Calculated properties

Calculations on rhombohedral MnNbV2O6 (space group R3, #146) with r²SCAN+rVV10 yield a calculated least direct gap of 0.54 eV.

Calculations on monoclinic Ga3Te2Se (space group C2/m, #12) with HSE06 yield a calculated least direct gap of 1.83 eV. In experiments on Ga3Te2Se (alloy, C2/m), the band gap is 1.78 eV (nanostructure, room-temperature photoluminescence).

With HSE06, we obtain for cubic Ba2BiTaO6 (space group Fm-3m) a calculated least direct gap of 3.71 eV, a density of 7.96 g/cm³ and an energy above competing phases of 41 meV/atom. As measured, Ba2BiTaO6 (R-3) has a band gap of 3.2 eV (film, 40 nm, optical absorption).

With HSE06, we obtain for trigonal Bi2TeSe2 (space group P3m1, #156) a calculated least direct gap of 1.00 eV. In the lab, Bi2TeSe2 (alloy, R-3m) shows a band gap of 0.25 eV (ARPES at 10-80 K).